[HSEsol] antifluorite dipotassium sulfide, (111) surface, slab thickness = 4.3 Å: electron affinity (EA) = 1.10 eV
[MACE-MPA-0 (machine-learned potential)] Mg1 O6 Zn5 (Cm, #8), Sn_Zn defect (site 1 of 5), 1/15 substitution: energy of substitution = 1.69 eV
[PBEsol] ordered Sn0.5Ge0.5TiO4 (Pmmm, #47): average distance from Sn to its 6 nearest neighbors = 2.027 Å
[optB88-vdW] B2 N1 P1 (Cm, #8): hole effective mass m_h* harmonically averaged over directions = 0.392 m0
[WC] In3Ga3PAs5 (Pmm2), neutral As vacancy (site 1 of 3), 24-atom cell, from the pure elements (remark: doubtful: it includes the strain energy of another functional's geometry): defect formation energy = 2.38 eV
[HSE06@PBE] Mg2CdO3 (Immm), (010) surface, 4.4 Å film: electron affinity (EA) = 3.00 eV
[MACE-MPA-0 (machine-learned potential)] MgZnSnO4 (Pmc21) (remark: doubtful: the cell and its end members may not have kept one structure): enthalpy of mixing ΔH_mix from the Pbam end members Mg2SnO4 and Zn2SnO4 = 3.269 meV atom⁻¹
[SevenNet-l3i5 (machine-learned potential)] Al6 Ca3 O13 Sr1 (R3m, #160): incompressibility = 88 GPa
[r2SCAN+D3(BJ)] ordered InTe0.5Se0.5 (Cm, #8), nanosheet, 1L nanosheet: cleavage energy = 0.23 J m-2
[PBEsol] zinc-blende GaBi (F-43m), (110) surface, 13.4 Å film: ⟨d_NN⟩ = 2.733 Å, slab thickness between the outermost nuclei = 11.80 Å, shortest interatomic distance = 2.720 Å
[PBE] hafnium germanate (HfGeO4) (Cmmm, #65), (100) surface, slab thickness = 13.1 Å: electron affinity (EA) = 6.76 eV
[r2SCAN] ordered In0.375Ga0.625N (P3m1, #156), Cd_Ga defect (site 3 of 5), 1/15 substitution: length of lattice vector a = 3.334 Å, c = 21.88 Å, mean dopant–neighbour distance over the 4 closest atoms = 2.231 Å, relative variation of the volume per atom = 1.510 %
[PBEsol] Hg1 Na6 Sb1 (P-6m2, #187), In_Sb defect, 1/6 substitution: length of lattice vector a = 6.847 Å, c = 5.487 Å, mean dopant–neighbour distance over the 12 closest atoms = 3.389 Å, relative variation of the volume per atom = 0.338 %
[PBEsol] ordered Ga0.75Al0.25Sb (Cm, #8), Pb_Al defect (site 1 of 2), 1/4 substitution: calculated energy of the lowest unoccupied state relative to the highest occupied state = 0.000 eV
[LDA] Nb2CN (Pmm2), neutral H interstitial, 32-atom cell: electronic DOS in a window of about ±0.4 eV centered on the Fermi energy = 0.474 states/eV per atom
[PBEsol+D3(BJ)] orthorhombic magnesium germanium nitride, (100) surface, slab thickness = 13.7 Å: electron affinity (EA) = 3.45 eV
[PBE] Ti1 W4 (C2/m, #12), (100) surface, slab thickness = 12.8 Å: calculated E_gap = 0.00 eV
[PBEsol] beta-tin(IV) nitride (P6_3/m, #176), (0001) surface, slab thickness = 8.6 Å: electron affinity (EA) = 5.74 eV
[PBE+D3(BJ)] epsilon-InSe (P-6m2), Hg substituting for In (site 2 of 2), 1 in 16: energy of substitution = 1.06 eV
[r2SCAN] magnesium metagermanate ilmenite, (0001) surface, slab thickness = 13.8 Å: calculated E_gap = 4.53 eV [experiment: bulk MgGeO3 (Pbca): optical gap 5.68 eV (polycrystal, 295 K, diffuse reflectance)]
[PBE] 6H-silicon carbide (P6_3mc, #186), neutral Vac_C defect (site 1 of 3), 48-atom host supercell, Si-rich regime: defect formation energy = 3.53 eV
[PBE] In3P2Sb (Imm2), (100) surface, 8.6 Å film: electron affinity (EA) = 3.86 eV
[HSE06@PBE] CdZnTe2, (11-20) film, about 9 Å thick ({110} on the underlying cubic axes), with S for the outermost Te: calculated direct band gap = 2.152 eV
[optB88-vdW] Al5 Ni2 (P6_3/mmc, #194), Co_Ni defect (9-fold site), 1/8 substitution: electronic DOS in a window of about ±0.4 eV centered on the Fermi energy = 0.345 states/eV per atom